VSnSe<sub>4</sub> in P2/m, 2D form, 2-layer-thick film | PBE+D3(BJ) | cleaving energy: 0.48 J/m^2
ZrSiC2 in P63mc, (10-10) surface, 8.5 Å film | DFT (PBE) (remark: doubtful: it includes the strain energy of another functional's geometry) | E<sub>surf</sub>: 1.14 J/m^2
ordered PbHf<sub>0.5</sub>Ti<sub>0.5</sub>O<sub>3</sub> in P4mm, neutral hafnium vacancy defect (VHf), supercell size: 40 atoms | hybrid DFT (HSE06) | theoretical E<sub>LUMO</sub> − E<sub>HOMO</sub>: 1.713 eV
tellurium in Pm-3m | RPBE | theoretical band gap: 0.00 eV; vs experimental value: Te (P3221): band gap = 0.33 eV
(100) ordered Hf<sub>0.5</sub>Ti<sub>0.5</sub>Ge<sub>0.5</sub>Si<sub>1.5</sub> surface in C2, 8.6 Å thick layer | DFT (PBEsol) | N(E) within ~0.2 eV of E<sub>F</sub>: 0.491 states/eV per atom
anatase titanium(IV) oxide in I4<sub>1</sub>/amd | GFN1-xTB (tight binding) | theoretical max. energy gap near E<sub>F</sub>: 1.719 eV | theoretical E<sub>LUMO</sub> − E<sub>HOMO</sub>: 1.719 eV; vs experimental value: band gap = 3.2 eV (anatase, bulk)
calcite calcium carbonate in R-3c | DFT (r2SCAN) | direction-averaged optical dielectric constant: 2.625 | polarization-averaged long-wavelength refractive index: 1.620 | double refraction (n<sub>e</sub> − n<sub>o</sub>): -0.171; vs experimental value: electronic permittivity = 2.63 (in the basal plane, infrared reflectance), refractive index = 1.6 (powder, chalk), size of the birefringence = 0.17 (calcite, visible)
SnBiSbTe<sub>4</sub> in R3m, 2D form, 2-layer-thick film | rev-vdW-DF2 | cleaving energy: 0.33 J/m^2
Cd3TeSe2 in Cmc21 | MACE-MPA-0 (machine-learned potential) | formation energy per atom: -0.58 eV per atom
LiAg3Cl4 in C2/m, (100) surface, 12.8 Å film | HSE06@PBE | electron affinity χ: 4.08 eV
MoSSe in P3m1, neutral molybdenum self-interstitial (Mo<sub>i</sub>), 36-atom supercell, referenced to the pure elements | PBE+D3(BJ) | formation enthalpy: 3.09 eV
ordered PbS<sub>0.5</sub>Se<sub>0.5</sub> in R-3m | DFT (PBE) (remark: doubtful: it includes the strain energy of another functional's geometry) | formation energy per atom: -0.61 eV per atom
ScInAl<sub>2</sub>O<sub>6</sub> in R3, neutral indium vacancy defect (VIn), supercell size: 40 atoms | DFT-LDA | total spin magnetic moment of the cell: 3 Bohr magnetons | largest single-site spin moment (m<sub>max</sub>): 0.462 Bohr magnetons
M'-YTaO4 in P2/c, (010) surface, 5.4 Å film | DFT (PBE) | electron affinity χ: 2.85 eV
ordered Mg<sub>0.125</sub>Zn<sub>0.875</sub>O in P3m1, nitrogen incorporated on the oxygen sublattice (NO) (site 8 of 8), x_N = 12.5% | hybrid DFT (HSE06) (remark: doubtful) | total spin magnetic moment of the cell: 0.353 Bohr magnetons | largest single-site spin moment (m<sub>max</sub>): 0.219 Bohr magnetons
SmO in Fm-3m | DFT (PBEsol) | lattice parameter along the a axis: 4.944 Å; vs experimental value: a = 4.943 Å (powder)